According to HSE06, CoNiAlSi2 (P2/m) (1 + 1 superlattice) (remark: doubtful: it includes the strain energy of another functional's geometry) has an enthalpy of formation of -0.45 eV atom⁻¹.
At the r²SCAN level, Ba₂MgZnN (P4/mmm) shows a calculated bandgap energy of 0.00 eV.
At the GGA-PBEsol level, NaCl-type cadmium(II) sulfide shows a mean atomic volume of 19.7 Å^3/atom. In the lab, CdS (F-43m) shows a volume of 24.81 Å³/atom (diffraction).
According to PET-OMAD-S (machine-learned potential), LaPtCuZn2 (P4/nmm) (remark: doubtful: it relaxed to a cell whose proportions differ from the given one's by over 8%) has a mean atomic volume of 18.3 Å^3/atom.
At the r²SCAN level, AgCu2Br4 (P-42m) shows a mean atomic volume of 27.0 Å^3/atom.
At the GGA-PBEsol level, LaCoSiP (P4/nmm) shows an enthalpy of formation of -0.97 eV atom⁻¹.
At the HSE06+D3(BJ) level, Bi₄TeSeS (R3m) (1 + 1 superlattice) shows a mean atomic volume of 29.1 Å^3/atom.
According to BEEF-vdW, YTaS₄ (P2/m) has an enthalpy of formation of -1.42 eV atom⁻¹.
According to GGA-PBEsol, L10 NiFe (P4/mmm) has a calculated bandgap energy of 0.00 eV.
According to GGA-PBEsol, BaSrGaNbO₆ (R-3m) (2 + 2 superlattice) (remark: doubtful) has an electron effective mass m* of 1.33 m₀.
According to r²SCAN, SnSi₂Ge₂C (Pm) (1 + 1 superlattice) has a mean atomic volume of 19.2 Å^3/atom.
At the SCAN level, delafossite PtCoO₂ shows an electronic density of states near the Fermi level (within about 0.4 eV) of 0.186 states/eV per atom.
At the GGA-PBEsol level, SrFeCoP₂ (I-4m2) shows a bulk modulus of 103 GPa.
According to PBEsol+DMFT, NbTaCo₃Ir (R3m) has a largest paramagnetic-state d-shell local moment at long times of 0.417 Bohr magnetons, a largest instantaneous d-electron local moment of 1.751 Bohr magnetons and a quasiparticle mass renormalization of 1.494.
At the r²SCAN level, K₂Au₄AsP (C2) (3 + 3 superlattice) shows a reciprocal of the direction-averaged inverse hole effective mass of 0.286 m₀.
According to r²SCAN, KRbBr₂F₂ (Cmmm) (1 + 1 superlattice) has a reciprocal of the direction-averaged inverse hole effective mass of 2.077 m₀.